Simulation summary

With HSE06, we obtain for Pb2CdSSe2 (I4mm) (biaxially strained by -0.8% in the (001) plane) a calculated smallest direct gap of 1.304 eV. With HSE06+D3(BJ), we obtain for C4H12F4O2S2Sn2 (P-1) (at 1.5 GPa) a calculated smallest direct gap of 5.432 eV. With vdW-DF3-opt2, we obtain for CI2Se4 (Pna21) (remark: doubtful: it relaxed to a cell whose proportions differ from the given one's by over 8%) a calculated smallest direct gap of 1.327 eV. Calculations on ordered Ag2HgSi0.5Ge0.5Se2Te2 (C2) with mBEEF yield a calculated smallest direct gap of 0.420 eV. With rev-vdW-DF2, we obtain for Sc2CF2 (R-3m) (sheared by +0.75% between the [11-20] and [0001] axes) a calculated smallest direct gap of 1.364 eV. With HSE06+D3, we obtain for TiCl2 (Fmm2) (biaxially strained by +1% in the (010) plane) a calculated smallest direct gap of 1.529 eV, an energy relative to the unstrained cell of 1.548 meV/atom and a mean in-plane stress, positive in tension of 1.779 GPa. With HSE06, we obtain for La2YScO6 (P-6m2) (-2% uniaxial deformation along [0001]) a calculated smallest direct gap of 3.036 eV, an energy relative to the unstrained cell of 8.404 meV/atom and a uniaxial stress, positive in tension of -6.770 GPa. Calculations on NiPt3O8 (P-3m1) (biaxially strained by +1.5% in the (0001) plane) with HSE06 yield a calculated smallest direct gap of 2.050 eV. Experiment gives BN (hexagonal (h-BN), P63/mmc) a smallest direct gap of 6.4 eV (film, 300 K, photocurrent spectroscopy). With optB88-vdW, we obtain for r-BN (R3m) a calculated smallest direct gap of 4.768 eV. Calculations on pyrite-type GeN2 (biaxially strained by -0.5% in the (001) plane) with HSEsol yield a calculated smallest direct gap of 4.429 eV. Calculations on ordered NaLiMg0.5Zn0.5Te2 (Cm) (ε = +3.6% along [010], all other strain components zero) with r2SCAN yield a calculated smallest direct gap of 1.522 eV. Calculations on ordered Mg0.5Zn0.5Te (Pmn21) (+3% uniaxial deformation along [100]) with HLE16 yield a calculated smallest direct gap of 2.439 eV. Calculations on BaZrSn2O6 (P4mm) with LDA yield a calculated smallest direct gap of 2.688 eV. With HSE06+D3, we obtain for H3PO4 (Cm) (at 2 GPa) a calculated smallest direct gap of 8.370 eV. Calculations on Sc2InSe4Cl (C2/m) with HSE06 yield a calculated smallest direct gap of 1.634 eV. Calculations on C46H26Br6N8O12 (P-1) with HSE06+D3(BJ) yield a calculated smallest direct gap of 2.276 eV. Calculations on ordered Cs0.25Rb0.25Li0.5Br (Imm2) (sheared by +3.6% between the [100] and [010] axes) with vdW-DF-C09 yield a calculated smallest direct gap of 4.318 eV. With HISS, we obtain for Ge2H8NO2P (P21/c) a calculated smallest direct gap of 5.013 eV. Calculations on Ba2TiO2S2 (P21/m) with evGW0@r²SCAN yield a calculated smallest direct gap of 5.154 eV. With HSE06@PBE, we obtain for BAlN2 (Pca21) a calculated smallest direct gap of 6.032 eV. When CdSe (F-43m) is measured, the band gap is 1.67 eV (zincblende). Calculations on zinc-blende CdSe with GW (G₀W₀@HSE06) yield a calculated smallest direct gap of 1.838 eV. Calculations on La2ScInO6 (P21/c) (at 6 GPa) with GW (G₀W₀@r²SCAN) yield a calculated smallest direct gap of 6.028 eV. Calculations on CsLiTeBr4Cl2 (C2) (at 8 GPa) with HSE06 yield a calculated smallest direct gap of 3.025 eV and a hole mass (harmonic mean over directions) of 0.771 m_e. Calculations on KNbO3 (P4mm) (biaxially strained by +2% in the (110) plane, cell otherwise fixed) with HSE06 yield a calculated smallest direct gap of 3.735 eV, an energy relative to the unstrained cell of 8.002 meV/atom and a mean in-plane stress, positive in tension of 5.100 GPa.